DFT results

| Formula | Symmetry | System | Theory | Result | measured |
|---|---|---|---|---|---|
| CoSr2Ge6 | C2/m | - | DFT-PBE | lattice constant a 8.110 Å; lattice constant b 8.479 Å; lattice constant c 11.61 Å; β of the conventional cell 100.1 ° | - |
| Hf3GeN | Cmcm | +0.8% (100) biaxial strain | DFT-r2SCAN | lattice constant a 3.395 Å; lattice constant b 11.12 Å; lattice constant c 8.558 Å; density 12.79 g/cm³; mean distance to the nearest neighbour 2.344 Å; shortest distance from N to its first shell of neighbours 2.225 Å | - |
| MoNb2O8 | Cmm2 | P = 2.5 GPa | DFT-r2SCAN | lattice constant a 3.763 Å; lattice constant b 20.54 Å; lattice constant c 3.925 Å; density 4.488 g/cm³; mean distance to the nearest neighbour 1.841 Å; shortest distance from Mo to its first shell of neighbours 1.712 Å | - |
| L12 Pt3Cr | Pm-3m | - | DFT-r2SCAN | lattice constant a 3.896 Å; density 17.89 g/cm³; mean distance to the nearest neighbour 2.755 Å | a = 3.873 Å (diffraction) |
| SiSb4Te7 | P-3m1 | +1.2% biaxial strain in the (0001) plane | r2SCAN+rVV10 | lattice constant a 4.302 Å; lattice constant c 23.77 Å; density 6.137 g/cm³; mean distance to the nearest neighbour 3.007 Å; shortest distance from Te to its first shell of neighbours 2.945 Å; longest distance from Te to its first shell of neighbours 3.191 Å | - |
| ZnMg5 | Pmma | - | DFT-r2SCAN | lattice constant a 9.606 Å; lattice constant b 3.237 Å; lattice constant c 8.118 Å; density 2.459 g/cm³; mean distance to the nearest neighbour 2.865 Å | - |
| In5AuSc | P4/mmm | - | DFT-r2SCAN | lattice constant a 4.752 Å; lattice constant c 7.259 Å; density 8.267 g/cm³; mean distance to the nearest neighbour 2.934 Å; shortest distance from Au to its first shell of neighbours 2.851 Å; longest distance from Au to its first shell of neighbours 2.851 Å | - |
| SnInCuTeSe3 | P1 | -1.2% axial strain in the [010] direction | DFT-HSE06 | lattice constant a 5.775 Å; lattice constant b 5.846 Å; lattice constant c 7.090 Å; density 5.507 g/cm³; mean distance to the nearest neighbour 2.525 Å; shortest distance from Cu to its first shell of neighbours 2.470 Å | - |
| MgAu2F12 | P-4m2 | at 2 GPa | r2SCAN+D3(BJ) | lattice constant a 5.828 Å; lattice constant c 6.231 Å; density 5.069 g/cm³; mean distance to the nearest neighbour 1.940 Å; shortest distance from F to its first shell of neighbours 1.897 Å; longest distance from F to its first shell of neighbours 1.928 Å | - |
| Zn3Mg2S5 | Imm2 | -0.5% axial strain in the [010] direction | DFT-HSE06 | lattice constant a 3.893 Å; lattice constant b 19.46 Å; lattice constant c 5.529 Å; density 3.212 g/cm³; mean distance to the nearest neighbour 2.365 Å; shortest distance from S to its first shell of neighbours 2.350 Å | - |
| MnUBa2O6 | Fm-3m | - | DFT-PBEsol | lattice constant a 8.355 Å; density 7.556 g/cm³; mean distance to the nearest neighbour 2.259 Å | a = 8.469 Å ((NH4)3FeF6 type) |
| strontium hexafluoroaurate | P-4m2 | - | HSE06+D3 | lattice constant a 6.108 Å; lattice constant c 6.790 Å; density 4.650 g/cm³; mean distance to the nearest neighbour 1.950 Å | - |